DFT results

| Compound | Space group | System | Functional | Remark | Result | experiment |
|---|---|---|---|---|---|---|
| Sr5Mn5O13 | No. 83 | - | r2SCAN+rVV10 | not the ground state | density of states within about 0.4 eV of the Fermi level 0.074 states/eV per atom; spin polarisation near the Fermi level 99.97 %; largest spin moment on one atom 3.318 μB | - |
| AgScInAl | No. 47 | uniaxial [010] strain of +1.5%, laterally clamped | MACE-MPA-0 (machine-learned potential) | - | energy relative to the unstrained cell 1.340 meV/atom; uniaxial stress, positive in tension 1.435 GPa | - |
| FePt9Cu2 | No. 123 | - | PET-OMat-S (machine-learned potential) | without LO-TO splitting | highest zone-center phonon frequency 194 cm⁻¹ | - |
| SnAsO4F | No. 12 | - | GGA-PBEsol | - | hole mass (harmonic mean over directions) 2.671 m_e | - |
| Al3B2Sb5 | No. 119 | biaxially strained by -1.5% in the (001) plane | HSE06 hybrid DFT | - | volume 23.9 Å³ per atom | - |
| hcp Ru | P63/mmc | - | GGA-PBEsol | - | volume 13.3 Å³ per atom | volume 13.55 Å³/atom (diffraction) |
| GeH3BCl5NSi | No. 11 | - | DFT-LDA | - | volume 17.9 Å³ per atom | - |
| TlH3Cu2S2O10 | C2/m | - | r2SCAN meta-GGA | - | mean distance from the Tl site to its 8 nearest neighbours 2.859 Å | - |
| Cr3Se4 | R-3 | - | MACE-MPA-0 (machine-learned potential) | - | shear modulus (Hill average) 17.17 GPa; Young's modulus (Hill average) 40.61 GPa; elastic constant C11 40.98 GPa; elastic constant C12 5.60 GPa; elastic constant C13 14.16 GPa; elastic constant C33 43.84 GPa | - |
| Si3Ge7 | I-4m2 | - | r2SCAN meta-GGA | - | computed band gap 0.55 eV | - |
| Co3Si | Pmmn | - | GGA-PBEsol | - | volume 10.3 Å³ per atom | - |
| HgMn3Se3Te | No. 156 | AFM stacking of FM (11-20) layers | r2SCAN meta-GGA | - | density 5.510 g/cm³; mean distance to the nearest neighbour 2.586 Å | - |
| CH6BF4N3 | No. 160 | at p = 3 GPa | DFT-LDA | - | hole mass (harmonic mean over directions) 2.842 m_e | - |
| C8H4Cr2Se8P2 | No. 64 | - | mBEEF | - | mean electron effective mass 4.18 electron masses | - |
| FeCo7 | Pmmm | - | SevenNet-0 (machine-learned potential) | - | volume 10.9 Å³ per atom | - |
| SrCu2GeO4 | No. 121 | - | r2SCAN meta-GGA | - | formation energy -1.66 eV per atom | - |
| AgCo4NiGa2 | No. 166 | - | r2SCAN meta-GGA | - | net magnetic moment 0.73 μB per atom | - |
| MgIn2Se2Te2 | No. 5 | - | SevenNet-0 (machine-learned potential) | - | formation energy -0.64 eV per atom | - |
| BaSr2CaZr2Ti2O12 | No. 160 | - | r2SCAN+rVV10 | - | hole mass (harmonic mean over directions) 1.386 m_e | - |
| YScGe2O7 | No. 5 | - | MS1 | - | hole mass (harmonic mean over directions) 1.880 m_e | - |
| SrFeCr2O8 | No. 164 | - | GGA-PBEsol | without LO-TO splitting | highest zone-center phonon frequency 948 cm⁻¹ | - |
| Ti2Ir | No. 227 | biaxially strained by -1.2% in the (111) plane | PET-OMAD-S (machine-learned potential) | - | energy relative to the unstrained cell 3.272 meV/atom; mean in-plane stress, positive in tension -2.735 GPa | - |
| Mg2Hg5S5Se2 | No. 8 | - | GGA-PBEsol | - | formation energy -0.52 eV per atom | - |
| Ca2CoO2Cl2 | I4/mmm | - | rev-vdW-DF2 | - | formation energy -2.26 eV per atom | - |